DFT results

PET-OMat-S (machine-learned potential) gives TiTaC2 (space group Fd-3m) a V/N of 10.7 A^3/atom. MACE-MPA-0 (machine-learned potential) gives Si3Sb4 (space group Fd-3m) a V/N of 26.7 A^3/atom. DFT (PBE) predicts that WMoN2 (space group P63/mmc) has a V/N of 10.2 A^3/atom. DFT (PBE) predicts that VCoNiSi (space group I-4m2) (at 16 GPa) has a V/N of 10.7 A^3/atom. DFT (r2SCAN) predicts that ScTaO4 (scandium tantalum oxide) (space group Cmc21) (ε_[010] = -1.5%, uniaxial) has a V/N of 12.6 A^3/atom. PET-OMat-S (machine-learned potential) predicts that LuMn2Sb2 (lutetium manganese antimonide) (space group P-3m1) has a V/N of 23.9 A^3/atom. PBE+D3 gives MgIn2GeO6 (space group R3) a V/N of 11.5 A^3/atom. rigid-ion Morse (force field) gives ilmenite-type MgGeO3 (ε_[11-20] = +0.75%, uniaxial) a V/N of 10.0 A^3/atom. Experimentally, unstrained MgGeO3 (R-3) has a volume of 9.67 Å³/atom (diffraction). DFT (PBE) gives Ba3HfTi2O9 (barium hafnium titanium oxide) (space group Pmm2) (ε_[010] = +0.8%, uniaxial) a V/N of 13.9 A^3/atom. EAM (force field) gives intermetallic NiCuAl (space group Cm) (ε_[001] = +1.2%, uniaxial) (remark: doubtful: it relaxed to a cell whose proportions differ from the given one's by over 8%) a V/N of 13.2 A^3/atom. PET-OMat-S (machine-learned potential) predicts that KCuH3 (potassium copper hydride) (space group Pm-3m) has a V/N of 10.3 A^3/atom. DFT (PBE) predicts that half-Heusler ScNiBi has a V/N of 20.3 A^3/atom. PET-OMAD-S (machine-learned potential) predicts that Ge7Si (space group C2/m) ((001)-plane biaxial strain: +1%) has a V/N of 22.7 A^3/atom. DFT-LDA predicts that YGaAl2N4 (space group C2/m) (-1% uniaxial strain along [100]) has a V/N of 9.9 A^3/atom. PET-OMat-S (machine-learned potential) predicts that Hf4ZrC2N3 (space group Imm2) ((001)-plane biaxial strain: -1.5%) has a V/N of 11.9 A^3/atom. DFT (PBE) predicts that HfCo2PdSi4 (hafnium cobalt palladium silicide) (space group Pm) has a V/N of 14.0 A^3/atom.